ZrIrSb (F-43m) by LDA → c44 85.10 GPa, Poisson's ratio (Hill) 0.308, aggregate compressional wave velocity VP 5.148 km/s, shear sound speed (polycrystalline) 2.712 km/s, ΘD (elastic) 329.8 K [experiment: longitudinal speed of sound = 4.479 km/s (polycrystal, 97% dense, 295 K, ultrasonic measurement), transverse speed of sound = 2.486 km/s (polycrystal, 97% dense, 295 K, ultrasonic measurement), Debye temperature = 297 K (polycrystal, 97% dense, from elastic constants, from ultrasonic sound speeds)]
Cd2ZnSe2Te (P3m1) by PET-MAD-S 1.6 (machine-learned potential) → c44 15.55 GPa, Poisson's ratio (Hill) 0.329, aggregate compressional wave velocity VP 3.587 km/s, shear sound speed (polycrystalline) 1.809 km/s, ΘD (elastic) 197.2 K
Na2AgScCl6 (R-3) by MACE-MPA-0 (machine-learned potential) → c44 9.70 GPa, Γ-point frequency of the computational cell's topmost phonon branch 270.5 cm⁻¹, energy relative to the composition-weighted average of Na3ScCl6 and Ag3ScCl6 in their R-3 forms 0.545 meV per atom, Poisson's ratio (Hill) 0.354, aggregate compressional wave velocity VP 3.812 km/s, shear sound speed (polycrystalline) 1.812 km/s
Li2BeSiTe4 (I-4) by PET-OMat-S (machine-learned potential) → c44 22.64 GPa, Poisson's ratio (Hill) 0.289, aggregate compressional wave velocity VP 3.473 km/s, shear sound speed (polycrystalline) 1.892 km/s, ΘD (elastic) 207.2 K
BeHgS2 (P-4m2) by PET-MAD-S 1.6 (machine-learned potential) → c44 41.90 GPa, Poisson's ratio (Hill) 0.307, aggregate compressional wave velocity VP 4.543 km/s, shear sound speed (polycrystalline) 2.399 km/s, ΘD (elastic) 296.6 K
Pt8Ag (I4/mmm) by PET-OMat-S (machine-learned potential) → c44 74.72 GPa, Poisson's ratio (Hill) 0.392, aggregate compressional wave velocity VP 3.875 km/s, shear sound speed (polycrystalline) 1.633 km/s, ΘD (elastic) 219.3 K
K2PBr5 (I4mm) by SevenNet-l3i5 (machine-learned potential) → c44 4.67 GPa, Poisson's ratio (Hill) 0.270, aggregate compressional wave velocity VP 2.255 km/s, shear sound speed (polycrystalline) 1.265 km/s, ΘD (elastic) 127.5 K
Zn4SSeTe2 (I-42m) by Stillinger-Weber (force field) → c44 37.48 GPa, Γ-point frequency of the computational cell's topmost phonon branch 409.6 cm⁻¹, Poisson's ratio (Hill) 0.324, aggregate compressional wave velocity VP 4.909 km/s, shear sound speed (polycrystalline) 2.507 km/s, ΘD (elastic) 286.3 K
Li2CdSiSe4 (I-4) by PET-OMat-S+D3(BJ) (machine-learned potential) → c44 21.81 GPa, Poisson's ratio (Hill) 0.328, aggregate compressional wave velocity VP 3.762 km/s, shear sound speed (polycrystalline) 1.905 km/s, ΘD (elastic) 221.9 K
CaSiN2 (I-42d) by PET-MAD-S 1.6 (machine-learned potential) → c44 110.9 GPa, Poisson's ratio (Hill) 0.281, aggregate compressional wave velocity VP 8.502 km/s, shear sound speed (polycrystalline) 4.692 km/s, ΘD (elastic) 679.5 K
TiAlSi (P-62m) by PET-OMAD-S (machine-learned potential) → c44 66.82 GPa, Poisson's ratio (Hill) 0.287, aggregate compressional wave velocity VP 7.487 km/s, shear sound speed (polycrystalline) 4.091 km/s, ΘD (elastic) 553.4 K
AuCuIn2O4 (P-6m2) by PET-MAD-S 1.6 (machine-learned potential) → c44 14.29 GPa, Poisson's ratio (Hill) 0.385, aggregate compressional wave velocity VP 4.680 km/s, shear sound speed (polycrystalline) 2.025 km/s, ΘD (elastic) 281.1 K